FeRh2Zn in P4/mmm; SCAN+rVV10; magnetic moment: 1.14 μB per atom
Fe1 Pt3 in P4/mmm; HSE06; magnetic moment: 0.00 μB per atom; vs experiment: Fe1 Pt3 (disordered, Fm-3m): saturation moment per atom 1 μB (disordered by plastic deformation, 24.9 at.% Fe)
Mn1 Ru5 Si4 in P4/mmm; PBEsol (remark: not the ground state); magnetic moment: 0.35 μB per atom
FeCo2Ga in Fm-3m, +1.6% biaxial strain in the (001) plane; r2SCAN+rVV10; magnetic moment: 1.29 μB per atom; vs experiment: unstrained FeCo2Ga (Fm-3m): saturation moment per atom 1.26 μB
CrFe4Rh in F-43m, +2.25% biaxial strain in the (001) plane; LDA (remark: doubtful); magnetic moment: 0.86 μB per atom
Co4 Cu3 Ni5 in Pmm2, external pressure of 20 GPa; r2SCAN; magnetic moment: 0.85 μB per atom
AgMnInTe3 in Cm, spins parallel; PBEsol+U; magnetic moment: 0.83 μB per atom
Hf2Co3Ni4 in C2/m, -2.4% biaxial strain in the (010) plane; OFR2; magnetic moment: 0.38 μB per atom
PbCa2CuSi2O8 in P-3m1; r2SCAN; magnetic moment: 0.07 μB per atom
Cr1 F6 Hf1 in I4/mmm, ↑↓↑↓ spin stacking of (110) planes; r2SCAN; magnetic moment: 0.00 μB per atom
F6 Ga1 Mo1 in Fm-3m; PBEsol; magnetic moment: 0.38 μB per atom
Co7 Ti1 in P-6m2; BLYP (remark: doubtful); magnetic moment: 1.00 μB per atom
In1 Mn2 Pd4 Sn1 in R-3m, magnetic ordering: ferromagnetic; BEEF-vdW; magnetic moment: 1.07 μB per atom
Pu1 Sb1 in P6₃/mmc; PBEsol; magnetic moment: 2.51 μB per atom; vs experiment: Pu1 Sb1 (Fm-3m): saturation moment per atom 0.335 μB (magnetization along the easy [100] axis)
Co3 Cu1 Pt1 in R3m, external pressure of 10 GPa; r2SCAN; magnetic moment: 1.13 μB per atom
full-Heusler ZrCo₂Ga, under biaxial strain of +2% in the (001) plane, other dimensions fixed; PBEsol; magnetic moment: 0.25 μB per atom